DFT results

formula, space group, case, functional, remark, result, experimental value
perovskite YTiO3, #62, "(100)-oriented surface, 5.7 Å thick film", DFT-PBE, -, electron affinity χ 3.1 eV, -
GaSbTe3, R3m, "sheet, 2 layers", DFT (LDA), -, theoretical bandgap 0.0 eV, -
ordered Ba0.5Sr0.5TiO3, #160, -, MACE-MPA-0 (machine-learned potential), -, mean atomic volume 13 A^3/atom, -
MoO3-II, #11, "freestanding sheet, N = 3 layers", DFT-PBEsol, -, ionization potential 8.5 eV, MoO3 (Pnma): ionisation energy 9.5 eV
ordered AlP0.25As0.5Sb0.25, #156, "neutral missing arsenic atom (VAs) (site 1 of 2), 32-atom supercell, referenced to the pure elements", DFT-PBE, -, defect formation enthalpy ΔHf 3.5 eV, -
FeAs2, Pnnm, -, DFT-PBEsol, -, lattice constant a 5.251 angstrom; unit-cell edge length b 5.912 angstrom; unit cell dimension c 2.842 angstrom, "a = 5.291, b = 5.987, c = 2.88 Å (powder XRD, on the paper's own axes)"
zinc-blende GaAs, -, "nitrogen at the arsenic position (NAs), site fraction 1/16", DFT-PBEsol, -, substitution energy E_sub 0.8 eV, -
Al2NiAg, #10, -, DFT-PBEsol, -, electronic density of states near the Fermi level (within about 0.4 eV) 0.402 states/eV per atom, -
ordered Sc0.5In0.5N, #123, "cobalt at the indium position (CoIn), site fraction 1/8", DFT-PBE, doubtful: it includes the strain energy of another functional's geometry, substitution energy E_sub 0.7 eV, -
CuAl3, #123, "(110)-oriented surface, 3.9 Å thick film", DFT-PBE, "doubtful: the k-mesh, or the interpolation on it, may be too coarse", electronic density of states near the Fermi level (within about 0.2 eV) 0.573 states/eV per atom, -
PbTe, -, freestanding sheet, rev-vdW-DF2, -, ionization potential 4.3 eV, -
MnFe, #221, -, DFT (LDA), -, electronic density of states near the Fermi level (within about 0.2 eV) 1.201 states/eV per atom; mean Fermi velocity ⟨vF⟩ 2.947 10⁵ m/s; spin polarization P close to the Fermi level 53.14 %; highest spin moment of any atom 1.577 Bohr magnetons, -